DFT results

[WC] tetragonal Ti2ZrVGe2 (P-4m2) (remark: doubtful: it includes the strain energy of another functional's geometry): energy of mixing from TiVGe and TiZrGe in the P4/nmm structure = 33.64 meV/atom
[r2SCAN] Mg3BN3 (P63/mmc): volume = 12.3 Å³/atom; vs experiment: volume 12.46 Å³/atom (diffraction)
[LDA] YTlGeI6 (P312): shear modulus (Hill average) = 6.45 GPa, Young's modulus (Hill average) = 17.55 GPa, elastic constant C11 = 34.97 GPa, elastic constant C12 = 20.49 GPa, elastic constant C13 = 15.01 GPa
[PBEsol] SrMgAl (P4/nmm): bulk modulus = 33 GPa
[MACE-MPA-0 (machine-learned potential)] rhombohedral SrPbSn2O6 (R3): bulk modulus = 92 GPa
[HSE06] cubic Ba2TiSnO6 (Fm-3m): calculated smallest direct gap = 4.611 eV
[PBEsol] LiCo2GaO4 (I-42m) (remark: not the ground state): elastic constant C44 = 58.98 GPa, largest spin moment on one atom = 2.397 μB, Poisson's ratio (Hill average) = 0.371
[evGW0@PBEsol] SrPdCl6 (R-3): calculated smallest direct gap = 3.501 eV
[r2SCAN] trigonal Ba5V4O15 (P-3m1): hole mass (harmonic mean over directions) = 1.353 m_e
[r2SCAN] hexagonal Sc3Sn (P6_3/mmc) (remark: without LO-TO splitting): top optical phonon = 253 cm-1
[rMGGAC] tetragonal Cs2HgTe2 (I4/mmm): hole mass (harmonic mean over directions) = 1.229 m_e, median energy of the optical transitions = 5.749 eV
[PBEsol] tetragonal CsRbGeBr4 (I4mm), biaxially strained by +2% in the (110) plane, cell otherwise fixed: lowest optical phonon at the zone centre (negative if imaginary) = 19.24 cm⁻¹
[r2SCAN] AlSb (P63/mmc), +1% biaxial strain in the (0001) plane (remark: doubtful): energy relative to the unstrained cell = 0.973 meV/atom
[HSE06] MnPd2Pb (Fm-3m), +2.4% biaxial strain in the (001) plane: calculated band gap = 0.00 eV
[LMBJ] tetragonal Fr2AsOCl5 (I4mm): mean electron mass = 1.56 m_e
[r2SCAN] monoclinic Cu2GeS3, +0.8% [001] uniaxial strain: longest distance from Cu to its first shell of neighbours = 2.305 Å, mean transverse strain = -0.229 %
[PBEsol] monoclinic PbMg2CdZn2Se6 (Cm): mean electronic relative permittivity = 7.240, long-wavelength refractive index (mean over directions) = 2.691
[PET-MAD-S 1.6 (machine-learned potential)] tetragonal Al2B3N5 (I-4m2), under biaxial strain of +2% in the (100) plane: volume = 7.8 Å³/atom
[PBEsol] AgHgBiF6 (P3): lowest optical phonon at the zone centre (negative if imaginary) = 26.03 cm⁻¹, mean electronic relative permittivity = 4.078, long-wavelength refractive index (mean over directions) = 2.019
[DD-RSH-CAM] trigonal BaZrWO6 (P312): calculated smallest direct gap = 6.338 eV
[PET-OMat-S (machine-learned potential)] rhombohedral TaNiSi4 (R-3m): volume = 15.0 Å³/atom
[TPSSh] Al5P3As2 (Imm2), at 4 GPa: calculated smallest direct gap = 1.978 eV
[PBEsol] trigonal Mn2PtNi9 (P-3m1): bulk modulus = 208 GPa
[LDA] Rb2NaGaI4 (P2/m), at 4 GPa: volume = 32.4 Å³/atom
[PBEsol] Ti3ZnCo2 (P4/mmm): density of states within about 0.2 eV of the Fermi level = 1.006 states/eV per atom, shear modulus (Hill average) = 49.53 GPa, Young's modulus (Hill average) = 135.2 GPa, elastic constant C11 = 217.3 GPa, elastic constant C12 = 146.2 GPa, elastic constant C13 = 143.4 GPa
[MACE-MPA-0 (machine-learned potential)] tetragonal ordered LaCr2Si1.5Ge0.5C (I4mm): energy of formation = -0.44 eV/atom
[BEEF-vdW] Ni2InSn (P63/mmc): energy of formation = -0.13 eV/atom
[HSE06] D0c Pt3Al: volume = 14.6 Å³/atom
[PBEsol] orthorhombic La4NiGa3 (Pmm2): density of states within about 0.2 eV of the Fermi level = 0.990 states/eV per atom
[HSE12] orthorhombic YNi4Sn (Cmmm): calculated band gap = 0.00 eV
[r2SCAN] tetragonal FeAl3 (P4_2/mnm), cell parameters taken from FeIn3: mean distance to the nearest neighbour = 2.617 Å, mean distance from the Al site to its first shell of neighbours = 2.645 Å
[PBEsol] cubic Ba2AuCu (Fm-3m): energy of formation = -0.27 eV/atom